Computed values

PET-OMat-S (machine-learned potential) predicts that omega-phase Ti has a polycrystalline shear modulus in the Voigt-Reuss-Hill approximation of 62.95 GPa, an E_VRH of 157.7 GPa, an elastic modulus C11 of 203.0 GPa, an elastic modulus C12 of 85.94 GPa, an elastic modulus C13 of 29.12 GPa and an elastic modulus C33 of 259.4 GPa. In experiments on it, the shear modulus is 60 GPa (polycrystal, resonant ultrasound), the Young's modulus is 152 GPa (polycrystal, resonant ultrasound), the C11 is 178.9 GPa (300 K, measured polycrystal stiffness), the C12 is 90.2 GPa (300 K, measured polycrystal stiffness), the C13 is 60.8 GPa (300 K, measured polycrystal stiffness) and the C33 is 228.4 GPa (300 K, measured polycrystal stiffness). mBEEF predicts that CdZrCu4 [F-43m] has a near-Fermi-level density of states (DOS, window half-width ≈ 0.2 eV) of 0.200 states/eV per atom. r²SCAN gives MgRh4In3 [Cmmm] an average volume per atom of 16 A^3/atom. mBJ gives ordered Al0.8Ga0.2Sb [I-4] (remark: doubtful) an electron effective mass m* of 0.20 m₀. optPBE-vdW gives Ni2BiSbAs2 [P21] a ΔHf of -0.1 eV atom⁻¹. PBEsol+DMFT predicts that mawsonite (Cu6Fe2SnS8) (under biaxial strain of +3% in the (001) plane, other dimensions fixed) (remark: not the ground state) has a long-time d-shell moment in the paramagnet (maximum over sites) of 2.890 μB and a max. d-shell μ_inst of 3.047 μB. r²SCAN predicts that Pt2PdMn3 [P3m1] (remark: not the ground state) has a B0 of 132 GPa. mBJ gives 2H-CuGaO2 [P63/mmc] (+1% uniaxial strain along [0001]) an electron effective mass m* of 0.55 m₀. r²SCAN+D3(BJ)-ATM gives Ca3GeO [Imma] (+2% uniaxial strain along [100]) an average volume per atom of 21 A^3/atom. When unstrained Ca3GeO (Pm-3m) is measured, the volume is 21.14 Å³/atom (diffraction). PET-OMat-S (machine-learned potential) predicts that TiTaCo3Cu [R3m] (remark: without LO-TO splitting) has a highest Γ-point phonon frequency of 388 cm⁻¹. PBEsol gives ZrCoNi6 [P4/mmm] (remark: without LO-TO splitting) a highest Γ-point phonon frequency of 272 cm⁻¹. LDA gives ordered Mg0.125Zn0.875O [P3m1] (remark: doubtful: it includes the strain energy of another functional's geometry) a ΔHf of -1.9 eV atom⁻¹. r²SCAN gives filled skutterudite LaRu4Sb12 a cell length a of 9.335 angstrom, a density ρ of 8.182 g cm⁻³, an average nearest-neighbor distance of 2.679 angstrom, a shortest La nearest-neighbour distance of 3.511 angstrom and a distance from lanthanum to the furthest atom in its first coordination sphere of 3.511 angstrom. As measured, it has a = 9.278 Å (filled skutterudite). MACE-MPA-0 (machine-learned potential) predicts that Ba2MgSeO6 [Fm-3m] (biaxial ε∥ = -1.2%, (001) plane) has a strain-induced change in total energy of 2.089 meV/atom and an average in-plane normal stress (+ tensile, − compressive) of -2.184 GPa. MS0 gives Y6Te2S [C2/m] (remark: doubtful: it includes the strain energy of another functional's geometry) a ΔHf of -1.0 eV atom⁻¹. PET-OMAD-S (machine-learned potential) predicts that Pt4In3Ga [I4/mmm] has a Poisson's ratio (Hill) of 0.453, an aggregate compressional wave velocity VP of 3.422 km s⁻¹, a vt (polycrystal) of 1.000 km s⁻¹ and a θD from elastic constants of 132.5 K.